Computed values

| Formula | Symmetry | System | Method | Result | experimental value |
|---|---|---|---|---|---|
| ordered InSe0.75S0.25 | P-6m2 | - | r2SCAN+D3(BJ) | mean electron effective mass 0.13 m_e | - |
| cubic aluminum monophosphide | - | +2% biaxial strain in the (001) plane, other dimensions held | HSE06@PBE | calculated smallest direct gap 3.725 eV | unstrained AlP (zincblende, F-43m): smallest direct gap = 3.62 eV (300 K, excitonic gap, photoluminescence) |
| ordered MgCl1.5Br0.5 | P3m1 | - | PBE+D4 | mean electron effective mass 0.36 m_e | - |
| Ge1 O4 Ti1 | F-43m | -1.5% biaxial strain in the (001) plane | PET-OMat-S (machine-learned potential) | energy relative to the unstrained cell 2.283 meV/atom; mean in-plane stress, positive in tension -1.041 GPa | - |
| ordered WSe1.75S0.25 | Cm | -2% biaxial strain in the (001) plane | GGA-PBE | hole mass (harmonic mean over directions) 0.730 m_e | - |
| Co2 K1 Mg9 | P6/mmm | - | LDA | calculated band gap 0.00 eV | - |
| elemental silicon | Ia-3 | -1.5% biaxial strain in the (001) plane | SCC-DFTB (tight binding) | volume 18.1 Å³/atom | unstrained Si (Ia-3): volume = 18.26 Å³/atom (diffraction) |
| scandium orthoaluminate | R32 | -2% biaxial strain in the (0001) plane | GGA-PBE | lattice constant a 5.009 Å; lattice constant c 13.92 Å; density 3.950 g/cm³; mean distance to the nearest neighbour 1.955 Å; shortest distance from O to its first shell of neighbours 1.901 Å; longest distance from O to its first shell of neighbours 2.009 Å | unstrained ScAlO3 (perovskite, Pnma): density = 4.28 g/cm³ |
| Al2 La1 Lu1 O6 | I-42m | -1% uniaxial strain along [110] | r2SCAN0+D4 | calculated band gap 6.42 eV | - |
| Al1 B5 N6 | P-62m | -4.5% uniaxial strain along [1-100], other dimensions held | r2SCAN+D4 | calculated smallest direct gap 4.557 eV | - |
| Au1 Ga3 | Pm-3n | at 2.5 GPa | vdW-DF-cx | volume 17.7 Å³/atom | - |
| CaC2-II | C2/c | - | LDA | volume 15.0 Å³/atom | CaC2 (P-1): volume = 16.32 Å³/atom (diffraction) |